Calculations on hexagonal Sn2GeSi (P-6m2) with r2SCAN meta-GGA yield an average volume per atom of 28.0 Å3/atom.

Calculations on half-Heusler TiRhSb with DFT-LDA yield an average volume per atom of 18.2 Å3/atom.

With SevenNet-0 (machine-learned potential), we obtain for BeZnCd2S4 (P-42m) a modulus of rigidity (Hill average) of 25.18 GPa, an E_VRH of 66.96 GPa, a frequency of the highest optical mode at Γ in the computed cell of 469.9 cm^-1, a polycrystalline Poisson's ratio ν (Hill average) of 0.330, a polycrystalline longitudinal elastic wave velocity v_l of 4.871 km s⁻¹ and a v_t (polycrystal) of 2.455 km s⁻¹.

With HSE06 hybrid DFT, we obtain for cubic HfSe (F-43m) a density of states within about 0.2 eV of the Fermi energy of 1.184 states/eV per atom and a ⟨v_F⟩ of 3.174 10⁵ m/s.

With B1WC, we obtain for tetragonal Ga2AsSb (P-4m2) ((001) in-plane biaxial strain of +2.25%) a computed band-gap energy of 0.47 eV. Measurements on unstrained GaAs0.5Sb0.5 (alloy, F-43m) find a band gap of 0.81 eV.

With HSE06 hybrid DFT, we obtain for tetragonal NaGa4 (I4/mmm) an average volume per atom of 20.1 Å3/atom. When it is measured, the volume is 20.17 Å³/atom (diffraction).

With SevenNet-l3i5 (machine-learned potential), we obtain for tetragonal KNi2Se2 (I4/mmm) (at 8 gigapascals) an average volume per atom of 17.2 Å3/atom. Experimentally, KNi2Se2 (I4/mmm) at ambient pressure has a volume of 20.49 Å³/atom (diffraction).

With HSE06+D3(BJ), we obtain for triclinic RbTaOIBr3 (P1) an incompressibility of 18 GPa.

Calculations on trigonal Rh3CoGa2 (P-3m1) with MN15-L yield a density of states within about 0.2 eV of the Fermi energy of 0.799 states/eV per atom, a spin polarization near the Fermi level of -80.80 % and a highest spin magnetic moment among all atomic sites of 2.316 Bohr magnetons.

With DFT (PBEsol), we obtain for InNbO4 (P2/c) (remark: without LO-TO splitting) a maximum zone-center phonon frequency (no LO-TO splitting) of 789 cm^-1. Experiment gives it a highest zone-centre phonon of 817 cm⁻¹ (powder, Raman spectroscopy).

Calculations on orthorhombic Ti2NbSn (Cmcm) with DFT (PBEsol) yield an average volume per atom of 17.5 Å3/atom.

With HSE06 hybrid DFT, we obtain for hexagonal-diamond germanium (P6_3/mmc) a computed smallest direct gap of 0.444 eV.

Calculations on trigonal AuB (P-3m1) with r2SCAN meta-GGA yield a resistivity–mean free path product in the basal plane of 6.911 10⁻¹⁶ Ω m² and a ρλ figure of merit for c-axis transport of 9.985 10⁻¹⁶ Ω m².

Calculations on monoclinic SnGeMnTe4 (Cm) with r2SCAN meta-GGA yield an average volume per atom of 29.5 Å3/atom.

Calculations on hexagonal LiIrTe2 (P6_3/mmc) with vdW-DF3-opt2 (remark: doubtful: the gap is so narrow that the bands may be inverted) yield an effective mass of electrons of 0.47 m0.

With DFT-LDA, we obtain for tetragonal dihafnium silicide (I4/mcm) (remark: doubtful) a density of states within about 0.4 eV of the Fermi energy of 0.458 states/eV per atom.

Calculations on BaPtGaSn2 (Imm2) with r2SCAN meta-GGA yield a ρ_calc of 8.326 g/cc, an average nearest-neighbor distance of 2.795 angstrom, a cell length a of 4.688 angstrom, a b-axis length of 4.874 angstrom, a c-axis lattice parameter of 11.16 angstrom and a mean bond length between the Ga site and its 2 nearest neighbours of 2.557 angstrom.

With HSE06 hybrid DFT, we obtain for tetragonal Sc3Pd2Ni (P4/mmm) a ΔH_f of -0.87 eV atom⁻¹.

Calculations on orthorhombic Si7C (Amm2) with optB86b-vdW yield a density of states within about 0.2 eV of the Fermi energy of 0.082 states/eV per atom.

With DFT-LDA, we obtain for tetragonal SrRhGa (P4/nmm) ((001) in-plane biaxial strain of +0.75%) a density of states within about 0.2 eV of the Fermi energy of 0.286 states/eV per atom, a strain energy of 1.113 meV atom⁻¹ and a mean in-plane stress (negative in compression) of 1.013 GPa.

With PET-MAD-S 1.6 (machine-learned potential), we obtain for rhombohedral GaAlO2 (R-3m) (+2.4% axial strain in the [1-100] direction) a lowest optical phonon frequency at Γ (imaginary shown as negative) of 138.1 cm^-1.

With PET-MAD-S 1.6+D3(BJ) (machine-learned potential), we obtain for monoclinic FrAlS2 (C2/c) (remark: without LO-TO splitting) a maximum zone-center phonon frequency (no LO-TO splitting) of 510 cm^-1.

Calculations on CH3Cl (Cmc21) (at 1.5 GPa) with rVV10 (remark: without LO-TO splitting) yield a maximum zone-center phonon frequency (no LO-TO splitting) of 3108 cm^-1.

Calculations on orthorhombic Mg3Y6Al2In (Immm) with rev-vdW-DF2 yield a computed band-gap energy of 0.00 eV.

Calculations on hexagonal La2CuSi3 (P-6m2) (same cell size and shape as La2AgSi3) with r2SCAN meta-GGA (remark: doubtful) yield a density of states within about 0.2 eV of the Fermi energy of 0.508 states/eV per atom.

Calculations on ilmenite-type sodium niobate (R-3) with r2SCAN meta-GGA yield a low-frequency dielectric constant of 14.1. In the lab, NaNbO3 (Pbcm) shows a static permittivity of 260 (298 K, at 1 kHz).

Calculations on monoclinic Y4AsP2Se (P2/m) ((001) in-plane biaxial strain of -1.5%) with PET-OMat-S (machine-learned potential) (remark: without LO-TO splitting) yield a maximum zone-center phonon frequency (no LO-TO splitting) of 302 cm^-1.

With MACE-MPA-0 (machine-learned potential), we obtain for tetragonal TiW4 (I4/m) a modulus of rigidity (Hill average) of 116.8 GPa, an E_VRH of 309.4 GPa, an elastic stiffness c11 of 452.1 GPa, an elastic stiffness c12 of 221.8 GPa, an elastic stiffness c13 of 197.6 GPa and an elastic stiffness c33 of 503.2 GPa.

Calculations on cubic V2MoCu (Fm-3m) with DFT (PBEsol) (remark: without LO-TO splitting) yield a maximum zone-center phonon frequency (no LO-TO splitting) of 257 cm^-1.

With BEEF-vdW, we obtain for tetragonal HfTaCu (P4/mmm) a ΔH_f of 0.04 eV atom⁻¹.

Calculations on InGaPSb (R3m) with DFT (PBEsol) yield an average volume per atom of 27.0 Å3/atom.

With DFT (PBEsol), we obtain for TiSnS4 (P2221) a v_t (polycrystal) of 1.657 km s⁻¹ and a θ_D from the mean sound velocity of 185.7 K.